We ran r2SCAN on LiCdSb (space group #216) and found that its enthalpy of formation is -0.4 eV per atom.
We ran HSE06 on α-AgSbS2 (space group #15) and found that its average volume per atom is 25 Å³/atom. Measurements on it find a volume of 23.17 Å³/atom (diffraction).
When antifluorite Na2O (carriers: electrons) is calculated with full matrix elements in PBEsol, on HSE06's bands, the electron mobility calculated with full electron–phonon matrix elements is 100 cm2/V·s.
When NaSbP2S6 (space group #146) is calculated with r2SCANh, the computed electronic band gap is 2.3 eV.
When CaCr2Se4 (space group P2/m) is calculated with r2SCAN (remark: the magnetic order is undecided), the total magnetic moment per atom is 0.9 μB per atom.
We ran r2SCAN on LaBiMgO3(TeO3) (space group #146) and found that its computed electronic band gap is 3.5 eV.
When InGe3Si6 (space group I-4m2) (no spin) is calculated with r2SCAN, the enthalpy of formation is 0.1 eV per atom.
We ran r2SCAN on ScInF6 (space group #225) and found that its enthalpy of formation is -3.5 eV per atom.
When Ba2CaMgPb2 (space group #115) is calculated with r2SCAN, the total magnetic moment per atom is 0.0 μB per atom.
When Re2AlSi (space group #123) is calculated with r2SCAN, the average volume per atom is 14 Å³/atom.
When Zr4C3O (space group R-3m) is calculated with r2SCAN, the computed electronic band gap is 0.0 eV.
When Li2Au2Sn (space group #166) is calculated with PBEsol, the mass density is 10.25 g/cm³ and the N(E_F) is 0.28 per eV per atom.
When CuAlSi2As4 (space group #7) is calculated with r2SCAN, the m_e* is 0.37 m₀.
We ran r2SCAN on MgPd6BBi (space group #216) and found that its total magnetic moment per atom is 0.0 μB per atom.
We ran r2SCAN on TiRh6SiB3 (space group #187) and found that its total magnetic moment per atom is 0.0 μB per atom.
We ran HSE06 on K2SO3 (space group #164) and found that its computed electronic band gap is 6.4 eV.
When Li4PdPt (space group #191) is calculated with optB86b-vdW, the enthalpy of formation is -0.4 eV per atom.
When Si5N7 (space group #147) is calculated with r2SCAN, the mass density is 3.24 g/cm³ and the cohesive energy per atom is 5.94 eV per atom.
We ran r2SCAN on CaPtP (space group I41md) and found that its enthalpy of formation is -1.3 eV per atom.
When Li2AuTiN3 (space group #12) is calculated with r2SCAN+D4, the mass density is 6.37 g/cm³, the energy above the convex hull of competing phases is 81 meV atom⁻¹ and the N(E_F) is 0.21 per eV per atom.
When Mn2SnS4 (space group #65) is calculated with r2SCAN+rVV10, the conduction-band density of states effective mass is 0.51 m₀, the effective electron mass m_n* in the direction of lowest mass is 0.37 m₀, the electron effective mass in the heaviest direction is 0.58 m₀, the splitting between the lowest and next conduction bands at the conduction band minimum is 1.81 eV, the hole density-of-states effective mass is 0.91 m₀ and the effective hole mass m_h* along the direction of smallest mass is 0.33 m₀.
We ran a fit to the RPA's screening (on r2SCAN's bands) on Ba3SbI3 (space group #47) and found that its range-separation parameter is 1.09 Å⁻¹.
We ran PBEsol on Sr4NiAu (space group Pmc21) and found that its mass density is 4.74 g/cm³ and its N(E_F) is 0.73 per eV per atom.
We ran r2SCAN+rVV10 on KSn4(PO4)3 (space group F-43c) and found that its frequency of the lowest-lying optic mode at the zone centre is -7 1/cm and its wavenumber of the highest vibrational mode at the Brillouin zone center with TO–LO splitting is 1105 1/cm.